Calculated properties

[DFT-PBE] TbMnPt in Pmc21: ΔEf = -0.66 eV/atom
[DFT-r2SCAN] TiNi2In in Fm-3m: unit cell dimension a = 6.072 Å, theoretical density = 8.310 g/cm³, average distance from each atom to its closest neighbor = 2.629 Å, shortest In nearest-neighbour distance = 2.629 Å, longest In bond length in the first coordination shell = 2.629 Å [experimental value: a = 6.098 Å (X-ray diffraction)]
[DFT-r2SCAN] PbFe2SnO6 in P4/mmm, #123, pressurized to 1.5 GPa: DOS near EF (about ±0.2 eV) = 0.330 states/eV per atom, spin polarization ratio near the Fermi energy = 11.89 %, highest spin moment of any atom = 3.184 μB
[PBEsol+D3(BJ)] ordered ZnS0.6Se0.4 in R3m, #160, pressurized to 1 GPa: directional harmonic mean hole mass ⟨1/mh*⟩⁻¹ = 0.358 mₑ
[LAK] CoMnAs2 in Pmn2_1, #31: DOS near EF (about ±0.2 eV) = 0.303 states/eV per atom, spin polarization ratio near the Fermi energy = 60.30 %, highest spin moment of any atom = 3.259 μB
[DFT-PBEsol] WTiSi2 in Pm, #6, uniaxial strain ε = +1.6% along [100]: longest Si bond length in the first coordination shell = 2.656 Å, average transverse strain = -0.410 %
[PET-OMAD-S+D3(BJ) (machine-learned potential)] ordered W0.5Mo0.5S1.75Te0.25 in P3m1, #156, under biaxial strain of +2.25% in the (0001) plane: elastic strain energy = 14.78 meV/atom, mean in-plane stress σ∥ (positive = tensile) = 5.969 GPa
[PET-OMat-S (machine-learned potential)] WCrO4 in P-421m, +3% biaxial strain in the (110) plane (remark: doubtful: it relaxed to a cell whose proportions differ from the given one's by over 8%): elastic strain energy = 29.97 meV/atom, mean in-plane stress σ∥ (positive = tensile) = 13.31 GPa
[HSE06@PBE] HfGeO4 in Pmmm, #47, pressurized to 5 GPa: calculated minimum direct band gap = 3.205 eV
[DFT (LDA)] AlBP2 in P-6m2, #187: volume per atom = 19.3 Å³ per atom
[LAK] KLaZr2O6 in I-42m, -3.6% biaxial strain in the (001) plane, other dimensions held: calculated bandgap = 4.65 eV
[PET-MAD-S 1.6 (machine-learned potential)] B4N3P in Pmm2, #25: lowest zone-center optical phonon frequency (negative if imaginary) = 356.5 1/cm
[MACE-MPA-0 (machine-learned potential)] In2TaNbO8 in I-4m2 (remark: without LO-TO splitting): ω_max(Γ) = 838 1/cm
[PBE+U] EuZnAs in P2_13, #198: volume per atom = 25.7 Å³ per atom
[GLLB-SC] Li8HfO6 in R-3, #148, under biaxial strain of -1% in the (0001) plane: calculated minimum direct band gap = 8.899 eV
[SevenNet-l3i5 (machine-learned potential)] Sc2Ga2YN5 in I-4m2, #119: elastic stiffness coefficient c44 = 61.68 GPa, Poisson's ratio (Voigt–Reuss–Hill average) = 0.344, longitudinal acoustic velocity (polycrystalline average) = 6.898 km s⁻¹, polycrystalline transverse sound velocity = 3.364 km s⁻¹, Debye temperature derived from elastic moduli = 464.8 K
[DFT-PBEsol] Heusler Co2MnGa in Fm-3m: incompressibility = 219 GPa
[rev-vdW-DF2] B2NSb in P-6m2, #187: volume per atom = 18.0 Å³ per atom
[DFT-PBE] K4CdP2 in R-3m, #166, using the K4ZnP2 cell parameters (remark: doubtful): static dielectric constant ε0 = 8.2
[SCAN] Pd2GeSi in Pmn21: DOS near EF (about ±0.2 eV) = 0.272 states/eV per atom
[DFT-PBE] B20 CoSi in P2_13, #198, +1.5% biaxial strain in (111), no Poisson relaxation (remark: without LO-TO splitting): ω_max(Γ) = 409 1/cm [experimental value: unstrained CoSi (P213): highest zone-centre phonon 420 cm⁻¹ (single crystal, infrared reflectivity)]
[r2SCAN+rVV10] ZrTe5 in Cmcm: incompressibility = 25 GPa
[PET-MAD-S 1.6 (machine-learned potential)] CdZnPF in P-6m2 (remark: without LO-TO splitting): ω_max(Γ) = 364 1/cm
[PET-OMAD-S (machine-learned potential)] NbC in P6_3/mmc, #194, using the NbN cell parameters: shear modulus (VRH average) = 193.3 GPa, Hill Young's modulus EH = 495.3 GPa, elastic stiffness coefficient c11 = 631.1 GPa, elastic stiffness coefficient c12 = 241.1 GPa, elastic stiffness coefficient c13 = 228.2 GPa, elastic stiffness coefficient c33 = 742.9 GPa [experimental value: unstrained NbC (Fm-3m): Young's modulus 580 GPa; unstrained NbC (cubic, Fm-3m): shear modulus 200 GPa (293 K)]